In the lab, MgSiO3 (R-3) shows a shear modulus of 131 GPa (single crystal, Brillouin spectroscopy), a Poisson's ratio of 0.24 (akimotoite), a C11 of 472 GPa (ilmenite structure, 298 K), a C13 of 70 GPa (ilmenite structure, 298 K) and a C33 of 382 GPa (ilmenite, single crystal). In the lab, MgSiO3 (phase not stated) shows a Young's modulus of 90 GPa (ceramic). With r²SCAN, we obtain for ilmenite-type MgSiO<sub>3</sub> an isotropic shear modulus of 136 GPa, an isotropic Young's modulus of 337 GPa, an isotropic Poisson's ratio of 0.238, an elastic constant C11 of 469 GPa, an elastic constant C13 of 82.1 GPa and an elastic constant C33 of 382 GPa.